Formula; Space group; System; experimental value; Theory; Remark; Calculated energy gap [eV]
Ge2SiN4; Cc; under biaxial strain of -1.5% in the (001) plane; -; PBE+D3(BJ); -; 2.88
ordered Ge0.5Sn0.25Si0.25O2; Pm; under biaxial strain of -1% in the (001) plane; -; HSE06@PBE; -; 3.75
CoAl (cobalt aluminide); Pm-3m; at the lattice parameters of IrAl; unstrained CoAl (Pm-3m): band gap = 0 eV (metallic, no gap); revTPSS; -; 0.00
ordered CdS0.5Se0.5; P-4m2; -; -; GW (G0W0@PBE); -; 1.44
cubic aluminum arsenide; -; -; band gap = 2.15 eV (zinc blende, 300 K, indirect); PW91; -; 1.47
WMo2Si6; C222; uniaxial strain ε = -2.4% along [001]; -; PBE0; -; 1.03
Heusler LiIrGa2; -; under biaxial strain of +3% in the (001) plane; unstrained LiIrGa2 (Fm-3m): band gap = 0 eV (a metal, no gap); DFT-PBEsol; -; 0.00
Ge3SO6; Cmcm; P = 2 GPa; -; r2SCAN+rVV10; -; 3.06
ordered In0.25Ga0.75As0.75Sb0.25; Cm; -; -; DFT-PBEsol; -; 0.00
ThCr2Si2-type BaNi2As2; -; under biaxial strain of +0.75% in the (001) plane; unstrained BaNi2As2 (I4/mmm): band gap = 0 eV (metallic, no gap); DFT (LDA); -; 0.00
alpha-tungsten diphosphide; -; -; WP2 (Cmc21): band gap = 0 eV (a metal, no gap); WC; -; 0.00
Cs3AgO; P6_3/mmc; under biaxial strain of -2% in the (10-10) plane; -; mBJ; -; 1.91
antifluorite lithia; -; under biaxial strain of -0.8% in the (111) plane; unstrained Li2O (Fm-3m): optical gap = 6.6 eV (optical absorption); PW91; -; 5.30
Sc2ZrAs2Se2; Pmmm; +4.5% biaxial strain in the (010) plane, other dimensions held; -; DFT-PBEsol; -; 0.00
GaAl2Sb3; P3m1; P = 4 GPa; -; PW91; -; 0.78
IrCoSi2; P21; +3.6% biaxial strain in the (001) plane; -; DFT-HSE06; doubtful: the step to a band edge, which was taken from another method's bands, may not hold here; 0.33
TiTaRe2; Pmmm; under biaxial strain of +2% in the (010) plane; -; revPBE; -; 0.00
ordered SrHf0.5Zr0.5O3; Pmm2; P = 12 GPa; -; PBE0@PBE; -; 6.23
Hf2CSi; R-3m; at 2 GPa; -; DFT (LDA); -; 0.00
PtS2; -; sheet; -; DFT-HSE06; -; 2.67
Li4CaCdGe2; R-3m; under biaxial strain of -2% in the (0001) plane; -; DFT-PBE; -; 0.00
GeHfO4; P6_3mc; -; -; HSE06@PBE; -; 6.26
wurtzite CuCl; P63mc; +1.6% uniaxial strain along [1-100], other dimensions held; unstrained CuCl (F-43m): band gap = 3.5 eV (direct); revPBE; -; 0.94
PtInTl; F-43m; at the lattice parameters of PtInAl; -; DFT (LDA); -; 0.00